Simulation summary

We ran HSEsol on cubic Y3FeSb [Pm-3m] and found that its density of states within about 0.2 eV of the Fermi level is 0.827 states/eV per atom, its shear modulus (Hill average) is 29.91 GPa, its Young's modulus (Hill average) is 76.84 GPa, its Poisson's ratio (Hill average) is 0.284, its longitudinal speed of sound in a polycrystal is 4.120 km/s and its transverse speed of sound in a polycrystal is 2.261 km/s.
We ran AM05 on SrTaN2 [R-3m] (on the lattice of CaTaN2) and found that its density of states within about 0.2 eV of the Fermi level is 0.322 states/eV per atom and its mean Fermi velocity is 6.047 10⁵ m/s.
When orthorhombic KRb3Br3ClF4 [Amm2] is calculated with DFT (PBEsol), the energy of formation is -1.88 eV per atom.
When zinc-blende InSb [F-43m] is calculated with DFT (r2SCAN), the volume is 35.3 Å³ per atom. In the lab, it shows a volume of 33.85 Å³/atom (diffraction).
We ran DFT (PBEsol) on O3-type NaCoO2 and found that its elastic constant C33 is 228.3 GPa, its elastic constant C44 is 76.66 GPa, its Poisson's ratio (Hill average) is 0.246, its longitudinal speed of sound in a polycrystal is 7.366 km/s, its transverse speed of sound in a polycrystal is 4.274 km/s and its elastic Debye temperature is 672.1 K.
We ran PBEsol+DMFT on tetragonal MnHg3Se4 [P-42m] and found that its largest lasting moment of a d shell in the paramagnet is 4.786 μB and its largest instantaneous moment of a d shell is 4.809 μB.
We ran DFT (PBEsol) on rhombohedral Ba4As2BrI [R-3m] and found that its mean electron mass is 0.42 electron masses.
We ran hybrid DFT (HSE06) on orthorhombic BaAl2Ge2 [Fmmm] (remark: doubtful: it relaxed to a cell whose proportions differ from the given one's by over 8%) and found that its density of states within about 0.4 eV of the Fermi level is 0.176 states/eV per atom.
When NbIr3 [Pm-3m] is calculated with DFT (PBEsol) (remark: without LO-TO splitting), the top optical phonon is 172 cm⁻¹.
When orthorhombic SnZn3SSe3 [Pmm2] is calculated with DFT (LDA) (remark: doubtful), the hole mass (harmonic mean over directions) is 0.831 m_e.
We ran hybrid DFT (HSE06) on hexagonal YAl2 [P6/mmm] (biaxial ε∥ = -2%, (0001) plane) and found that its lowest optical phonon at the zone centre (negative if imaginary) is 154.1 cm⁻¹.
We ran hybrid DFT (HSE06) on In4BAs3Sb2 [Cm] and found that its computed band gap is 0.28 eV.